Simulation summary

compound	symmetry	case	functional	remark	result	lab value
trigonal Cr<sub>2</sub>WVN<sub>4</sub>	#156	-	MACE-MPA-0 (machine-learned potential)	-	heat of formation -0.56 eV/atom	-
Cs2CuBiF6	P4/mmm	-	PBE	-	heat of formation -2.35 eV/atom	-
Ni2Ge	P63/mmc	-	TPSS	doubtful: it includes the strain energy of another functional's geometry	heat of formation -0.33 eV/atom	Ni2Ge (Pnma): formation enthalpy -110.1 kJ/mol, or -0.3804 eV/atom
hexagonal K<sub>3</sub>Mn<sub>2</sub>FeF<sub>9</sub>	#194	-	PBE+U	-	heat of formation -2.93 eV/atom	-
orthorhombic ordered NiGe<sub>0.5</sub>Si<sub>0.5</sub>	#25	uniaxial strain ε = +1% along [100]	PBEsol	-	calculated band gap 0.00 eV	-
orthorhombic HInO<sub>2</sub>	#31	-	LDA	-	volume per atom 9.6 Å³/atom	volume 9.80 Å³/atom (diffraction)
monoclinic Cd<sub>2</sub>ZnTe<sub>3</sub>	#8	Cm-ordered	PBE+D3	doubtful: it includes the strain energy of another functional's geometry	E − E(Imm2 ordering) 4.753 meV per atom	-
orthorhombic NaCuH<sub>2</sub>S<sub>2</sub>	#49	-	HSE06	-	calculated smallest direct gap 2.984 eV	-
PbAl2SnO6	R32	-	r2SCAN	-	mass density 7.415 g/cm3; average nearest-neighbour interatomic distance 1.976 Å; length of lattice vector a 5.291 Å; unit-cell parameter c 13.19 Å; mean distance between the tin site and the 3 closest atoms 2.036 Å	-
SnSSe	-	two-dimensional crystal, strained +2.4% along both in-plane axes	PBE+D3(BJ)	-	strain energy 10.66 meV per atom; mean in-plane stress (σ<sub>xx</sub> + σ<sub>yy</sub>)/2 (negative in compression) 1.802 N/m	-
MnSe	P63/mmc	-	PBE	not the ground state	volume per atom 19.0 Å³/atom	MnSe (P63mc): volume 24.70 Å³/atom (diffraction)
monoclinic Ti<sub>3</sub>VS<sub>8</sub>	#10	lattice fixed to that of Hf<sub>3</sub>VS<sub>8</sub>	PBE+D3(BJ)	-	net spin moment 0.09 μB per atom	-
cubic Sr<sub>2</sub>MgIrO<sub>6</sub>	#225	biaxially strained by -2.4% in the (001) plane	PET-OMat-S (machine-learned potential)	not the ground state	strain energy 12.54 meV per atom; direction-averaged in-plane stress σ<sub>ip</sub> (positive for tension) -6.955 GPa	-
alpha-Ga4GeO8	C2/m	+2% biaxial strain in the (010) plane	PBEsol	doubtful	hole eff. mass (directional harmonic avg.) 3.110 mₑ	-
MnBiSbSe<sub>4</sub>	-	two-dimensional crystal	PBEsol	-	largest atomic spin magnetic moment 4.149 Bohr magnetons	-
wurtzite SiC	-	-	GW (G0W0 from PBE)	-	calculated band gap 3.13 eV	band gap 3.2 eV (2H)